Simulation summary

Ga2Al2SbAs3 in Pm | DFT (LDA) | average volume per atom 24 Å³ per atom
ScInN2 in R3m | DFT-PBEsol | average volume per atom 15 Å³ per atom
ZrTiSi2 in P21/m | DFT (r2SCAN) | average volume per atom 16 Å³ per atom
WMo2S6 in Cm | PBE+D3(BJ) | average volume per atom 17 Å³ per atom
ScAl2N3 in Cmc21 | PET-OMAD-S (machine-learned potential) | average volume per atom 11 Å³ per atom
Hg3ZnS4 in Amm2 | SevenNet-l3i5 (machine-learned potential) | average volume per atom 25 Å³ per atom
SnSiO4 in P-421m | SevenNet-0 (machine-learned potential) | average volume per atom 10 Å³ per atom
NbPSe in Immm | DFT-PBEsol | average volume per atom 17 Å³ per atom [lab value: volume 17.15 Å³/atom (diffraction)]
ZrTiS4 in Cmmm | DFT-PBEsol | average volume per atom 21 Å³ per atom
tetragonal scheelite bismuth vanadate in I41/a | DFT (r2SCAN) | average volume per atom 13 Å³ per atom [lab value: BiVO4 (Pbcn): volume 13.46 Å³/atom (diffraction)]
indium antimonide-I | DFT-PBEsol | average volume per atom 35 Å³ per atom [lab value: volume 33.98 Å³/atom (diffraction)]
Ga4PAs3 in Amm2 | PET-OMAD-S (machine-learned potential) | average volume per atom 22 Å³ per atom
HfIr3Co2RhAs4 in Amm2 | DFT-PBE | average volume per atom 15 Å³ per atom
InGaTe2 in R-3m | PET-MAD-S 1.6 (machine-learned potential) | average volume per atom 28 Å³ per atom
ZnCdO2 in P4/mmm | PBE+D4 | average volume per atom 12 Å³ per atom
Zn6SeTe5 in P1 | DFT-PBEsol | average volume per atom 27 Å³ per atom
HfTiSi4 in P2/c | PET-OMat-S (machine-learned potential) | average volume per atom 15 Å³ per atom
matlockite-type BaFI | DFT-PBEsol | average volume per atom 28 Å³ per atom [lab value: volume 28.74 Å³/atom (diffraction)]
CdZnSeTe in R3m | DFT-PBEsol | average volume per atom 28 Å³ per atom
CSi3 in P3m1 | PET-OMat-S (machine-learned potential) | average volume per atom 15 Å³ per atom
Ta2Ti2PN3 in I4/mmm | SevenNet-0 (machine-learned potential) | average volume per atom 12 Å³ per atom
PtNiGe2 in P21/m | SevenNet-0 (machine-learned potential) | average volume per atom 15 Å³ per atom
Ag4AlGa3O8 in R-3m | SevenNet-l3i5 (machine-learned potential) | average volume per atom 12 Å³ per atom
CdZnSn2O6 in R3 | PBE+D3(BJ) | average volume per atom 13 Å³ per atom
rock salt lead selenide in Fm-3m | DFT-PBE | average volume per atom 30 Å³ per atom [lab value: volume 28.67 Å³/atom (298 K, diffraction)]
AgCuAl2 in P4mm | DFT (LDA) | average volume per atom 14 Å³ per atom
Na2PdH4 in I4/mmm | DFT-PBEsol | average volume per atom 13 Å³ per atom
TaVO5 in Pmn21 | PET-OMAD-S (machine-learned potential) | average volume per atom 13 Å³ per atom [lab value: TaVO5 (Pnma): volume 16.19 Å³/atom (diffraction)]
Co9Cu in Amm2 | MACE-MPA-0 (machine-learned potential) | average volume per atom 11 Å³ per atom
zinc-blende AlP in F-43m | DFT (LDA) | average volume per atom 20 Å³ per atom
In4ScAlAs6 in P3m1 | DFT-PBEsol | average volume per atom 27 Å³ per atom
1T-TaS2 in P-3m1 | rVV10 | average volume per atom 20 Å³ per atom [lab value: TaS2 (Fmm2): volume 35.06 Å³/atom (diffraction)]